Calculated properties

* Mn2CaP2 in I4/mmm, +1% biaxial strain in (001), no Poisson relaxation: TM electronic DOS in a window of about ±0.2 eV centered on the Fermi energy 0.659 states/eV per atom, spin polarization ratio near the Fermi energy -48.89 %, maximum site-projected spin moment 1.176 Bohr magnetons; vs expt.: Mn2CaP2 (P-3m1): ordered moment = 4.2 μB (for Mn, give or take 0.5, at a low temperature, by neutron diffraction, on a single crystal)
* SnAu2Ag in Cmc21: hybrid DFT (HSE06) (remark: doubtful) electronic DOS in a window of about ±0.2 eV centered on the Fermi energy 0.279 states/eV per atom
* MnNi6Mg in P-6m2: DFT (r2SCAN) electronic DOS in a window of about ±0.2 eV centered on the Fermi energy 0.654 states/eV per atom, spin polarization ratio near the Fermi energy -50.76 %, maximum site-projected spin moment 3.674 Bohr magnetons
* Al4AgIrSc2 in Amm2: DFT (PBEsol) electronic DOS in a window of about ±0.2 eV centered on the Fermi energy 0.446 states/eV per atom
* GeV2C2Sn in I-4m2: HISS electronic DOS in a window of about ±0.2 eV centered on the Fermi energy 0.180 states/eV per atom, spin polarization ratio near the Fermi energy 49.69 %, maximum site-projected spin moment 1.659 Bohr magnetons
* NbTiSc2Ge2 in P-4m2: OFR2 electronic DOS in a window of about ±0.2 eV centered on the Fermi energy 0.772 states/eV per atom
* Al4RhCoIr in Amm2, under biaxial strain of -1% in the (001) plane: DFT (PBEsol) electronic DOS in a window of about ±0.2 eV centered on the Fermi energy 0.411 states/eV per atom, E_strain 3.221 meV/atom, average in-plane stress (σ_xx + σ_yy)/2 (tensile > 0) -3.770 GPa
* Ag3Hf in Pm-3m: WC electronic DOS in a window of about ±0.2 eV centered on the Fermi energy 1.181 states/eV per atom, average electron speed at the Fermi level 3.314 10⁵ m/s
* NbVF6 in Fm-3m: MS0 (remark: not the ground state) electronic DOS in a window of about ±0.2 eV centered on the Fermi energy 0.878 states/eV per atom, spin polarization ratio near the Fermi energy -95.32 %, maximum site-projected spin moment 2.595 Bohr magnetons
* Ni2BaGe in P63/mmc: DFT (PBEsol) electronic DOS in a window of about ±0.2 eV centered on the Fermi energy 0.785 states/eV per atom
* TaTi3C2Si2 in Pmm2, at 3 GPa: DFT (PBEsol) (remark: doubtful: the average over energy may be far from the value at the Fermi level itself, and can even change the other way) electronic DOS in a window of about ±0.2 eV centered on the Fermi energy 0.547 states/eV per atom
* NiCdOS in P4/nmm: MS2 electronic DOS in a window of about ±0.2 eV centered on the Fermi energy 0.448 states/eV per atom
* CoNi2Cd in P4/mmm: PBEsol+SOC electronic DOS in a window of about ±0.2 eV centered on the Fermi energy 0.980 states/eV per atom, maximum site-projected spin moment 1.769 Bohr magnetons, largest absolute orbital contribution to an atom's magnetic moment 0.083 Bohr magnetons
* Na2NiCuAs2 in P-6m2: rMS-RPBEl electronic DOS in a window of about ±0.2 eV centered on the Fermi energy 0.581 states/eV per atom
* Cu3RuNi in Imm2, shear strain of +2.25% between the [010] and [100] directions: DFT (PBEsol) electronic DOS in a window of about ±0.2 eV centered on the Fermi energy 0.921 states/eV per atom, E_strain 2.376 meV/atom, shear stress 2.907 GPa
* Ir3FeTa4 in I4/mmm, using the Hf4FeIr3 cell parameters: r²SCAN-L electronic DOS in a window of about ±0.2 eV centered on the Fermi energy 0.920 states/eV per atom, spin polarization ratio near the Fermi energy 2.47 %, maximum site-projected spin moment 2.042 Bohr magnetons
* NiLuC2 in P4/nmm: mBEEF electronic DOS in a window of about ±0.2 eV centered on the Fermi energy 0.371 states/eV per atom
* Zr2C in P-3m1, on the lattice of Ti2C: DFT (r2SCAN) electronic DOS in a window of about ±0.2 eV centered on the Fermi energy 0.655 states/eV per atom, average electron speed at the Fermi level 3.889 10⁵ m/s
* IrZrTe4 in P2/m: DFT (r2SCAN) electronic DOS in a window of about ±0.2 eV centered on the Fermi energy 0.413 states/eV per atom
* CoCuLaP2 in I-4m2: WC electronic DOS in a window of about ±0.2 eV centered on the Fermi energy 0.512 states/eV per atom
* ZrTiCu in P4/nmm: LDA (VWN) electronic DOS in a window of about ±0.2 eV centered on the Fermi energy 0.707 states/eV per atom
* Ni2IrV2Si4 in P3m1: SCAN electronic DOS in a window of about ±0.2 eV centered on the Fermi energy 0.387 states/eV per atom, spin polarization ratio near the Fermi energy 33.95 %, maximum site-projected spin moment 0.751 Bohr magnetons
* PdPtTe3Se in P3m1: vdW-DF3-opt2 electronic DOS in a window of about ±0.2 eV centered on the Fermi energy 0.490 states/eV per atom
* CoIrLu2 in P4/mmm, using the Sc2IrCo cell parameters: revTPSS electronic DOS in a window of about ±0.2 eV centered on the Fermi energy 0.353 states/eV per atom, average electron speed at the Fermi level 6.014 10⁵ m/s